Benchmark for CsNa2Li4B7O14 (P-1)

Volume
- expt.: 10.89 Å³/atom (296 K, diffraction)
- calculated, r2SCAN meta-GGA: 10.88 Å³/atom